Calculated properties

Experiment gives CuGaS2 (I-42d) a volume of 18.72 Å³/atom (diffraction).
Task: estimate the PET-OMAD-S (machine-learned potential) result for chalcopyrite CuGaS2.
Answer: atomic volume 18.3 Å³ per atom

Task: estimate the rev-vdW-DF2 result for a 2D sheet of WO2 (two layers, turned 180°, O over W).
Answer: EA 5.27 eV

Task: estimate the revTPSS result for ordered ThPSe0.5S0.5 (P4mm) (1 + 1 superlattice) (remark: doubtful: the cells may differ in a second way, such as a distortion that only some of them made, so their differences needn't come from the stated change).
Answer: DOS within ~0.4 eV of EF 0.308 states/eV per atom

Task: estimate the PBE result for RuPd (R-3m) (1 + 1 superlattice).
Answer: atomic volume 14.4 Å³ per atom

Task: estimate the HSE06@PBE result for BaSrZrSnO6 (Pmmm) (1 + 1 superlattice).
Answer: theoretical band gap Eg 4.91 eV

Task: estimate the PBEsol result for TaMo (P4/nmm) (2 + 2 superlattice).
Answer: DOS within ~0.4 eV of EF 0.615 states/eV per atom, direction-averaged Drude plasma frequency 7.625 eV, ωp (basal plane) 7.769 eV, intraband plasma energy for polarisation parallel to the c axis 7.327 eV, bulk resistivity × MFP, directional mean 7.131 10⁻¹⁶ Ω m² and ρ0λ within the basal plane 6.825 10⁻¹⁶ Ω m²

Q: What does WC give for CoRuO3 (R3c) (remark: not the ground state)?
A: The magnetization M is 0.00 Bohr magnetons per atom.

Q: What does MACE-MPA-0 (machine-learned potential) give for NiCuAl (I4mm)?
A: The bulk modulus K is 145 GPa.

Task: estimate the PBEsol result for ordered ZnSe0.5Te0.5 (P3m1).
Answer: ρ_calc 5.589 g/cc, nearest-neighbor distance averaged over all atoms 2.489 Å, unit-cell edge length a 4.129 Å, length of lattice vector c 6.787 Å and average distance from Zn to its 4 nearest neighbors 2.536 Å

As measured, WN (phase not stated) has a formation enthalpy of -24 kJ/mol.
Task: estimate the SevenNet-0 (machine-learned potential) result for WN (P63/mmc).
Answer: heat of formation -0.23 eV atom⁻¹

Task: estimate the HSE06@PBE result for KLaSn2O6 (P4/mmm).
Answer: theoretical band gap Eg 3.18 eV

Task: estimate the PET-OMAD-S (machine-learned potential) result for ZrNbCN (P4mm) (4 + 4 superlattice).
Answer: atomic volume 11.5 Å³ per atom